When tetragonal SrHfO₃ is calculated with HSE06@PBE, the calculated smallest direct gap is 5.887 eV. Experimentally, SrHfO3 (Pnma) has a band gap of 6.1 eV (film, spectroscopic ellipsometry).

We ran r²SCAN0 on Pb₂HfTiO₆ in P4mm, No. 99 and found that its calculated smallest direct gap is 5.112 eV.

When normal spinel CoGa₂O₄ is calculated with GGA-PBEsol (remark: doubtful), the calculated smallest direct gap is 0.835 eV.

We ran HSE06@PBE on GaB₂As₃ in Imm2, No. 44 (+1% biaxial strain parallel to (001)) and found that its calculated smallest direct gap is 1.534 eV.

We ran rev-vdW-DF2 on NbOCl3 in P42/mnm (-3.6% biaxial strain in the (001) plane) and found that its calculated smallest direct gap is 2.438 eV.

When Sn₃N₄ in I4̄3d, No. 220 is calculated with PBE0@PBE, the calculated smallest direct gap is 1.593 eV. In experiments on Sn3N4 (γ, spinel, Fd-3m), the band gap is 1.6 eV (direct, approximate).

We ran PBEsol0 on Ga₄ScAlN₆ in Cm, No. 8 and found that its calculated smallest direct gap is 4.300 eV.

When HfO2 in P42/nmc (-1% uniaxial strain along [001]) is calculated with GGA-PBEsol, the calculated smallest direct gap is 4.650 eV. Experimentally, unstrained HfO2 (phase not stated) has a smallest direct gap of 5.9 eV.

When MgCdPb₂O₄ in I4mm, No. 107 is calculated with r²SCAN+rVV10, the calculated smallest direct gap is 0.638 eV.

We ran HSE06@PBE on WMoS₂Te₂ in P3m1, No. 156 (+0.8% uniaxial strain parallel to [11̄00]) and found that its calculated smallest direct gap is 1.829 eV.

When a sheet of GeSc2Te4 is calculated with HSE06, the calculated smallest direct gap is 1.762 eV.

When LaScBiAlO₆ in R3, No. 146 is calculated with revPBE, the calculated smallest direct gap is 2.643 eV.